formula, space group, case, functional, remark, calculated bandgap energy [eV], experimental value
HfZrO4, Pc, -, PBEsol+SOC, -, 3.73, -
B8 barium oxide, -, -, HSE06, -, 3.83, "BaO (rocksalt, Fm-3m): band gap = 4.0 eV"
hexagonal palladium monotelluride, -, "biaxially strained by +2.4% in the (10-10) plane, cell otherwise fixed", HSE06, -, 0.00, "unstrained PdTe (NiAs type, P63/mmc): band gap = 0 eV (a metal, no gap)"
ordered Mg0.5Zn0.5Se, P-4m2, P = 3 GPa, LC-ωPBE, -, 7.75, -
chalcopyrite copper aluminum ditelluride, -, -, HSE06, -, 2.19, band gap = 2.06 eV
Na3Ag2AuC6, C2/m, -, B3LYP, -, 2.74, -
FrKCl2, R-3m, -, r2SCAN, -, 5.11, -
YLu3Sb2S2, Cm, -, HSE06, -, 0.00, -
ordered Ge0.5Si2.5C, Amm2, -, HSE06, -, 0.00, -
ZnPd3, I4/mmm, -, HSE06, -, 0.00, -
Ba2TeI2, R-3m, -, rVV10, -, 2.40, -
Cd3Mg2S4Te, R3m, -, GW (G₀W₀@r²SCAN), -, 1.87, -
Co2ZrGe2, I4/mmm, (110) in-plane biaxial strain of -0.8%, r2SCAN, -, 0.00, -
CdHgZn2S4, R3m, -, DD-RSH-CAM+SOC, -, 2.12, -
FeVO4 (iron vanadate), F222, -, HSE06, doubtful, 1.08, "FeVO4 (phase I, P-1): band gap = 2.1 eV"
B5N3PAs, Imm2, -, M06-SX, -, 1.42, -
Zn6S5Te, Cm, -, GLLB-SC, -, 1.65, -
GdAgGa2Al, I-4m2, -, PBEsol+U, -, 0.00, -
CsLiTeBrCl5, P1, -, HSE06, -, 3.73, -
Ca2AlSi, Amm2, at the lattice parameters of Ca2GaSi, HSE06, -, 0.00, -
AgGeP, R3m, -, r²SCAN+rVV10, -, 0.00, -
SrAl2S4 (strontium thioaluminate), I422, -, HSE06, -, 4.95, -
ZrTiVS6, P3m1, -, LDA, -, 0.00, -
In2Ga2TeSe5, Cm, -, PBEsol+D3(BJ), -, 0.75, -
BaSr2CaO4, Cmmm, -, HSE06, -, 4.21, -
BaFCl, P4/nmm, at the lattice parameters of EuFCl, DD-PBE0, -, 7.32, -
Mg2NbAu3, P4/mmm, -, HSE06, -, 0.00, -
Zr3RuCd2, P4/mmm, -, PBEsol, -, 0.00, -
Cs2LiRhCl6, P-3m1, -, HSE06, -, 3.50, -
YNbO4, P2/c, -, DD-r²SCANH, -, 5.62, "YNbO4 (monoclinic fergusonite, C2/c): band gap = 4.56 eV (powder, 300 K, diffuse reflectance)"
C3IN, P2_1/m, at the lattice parameters of C3BrN, DD-r²SCANH, -, 4.97, -
3R-LaCuO2, -, -, LDA, -, 2.43, -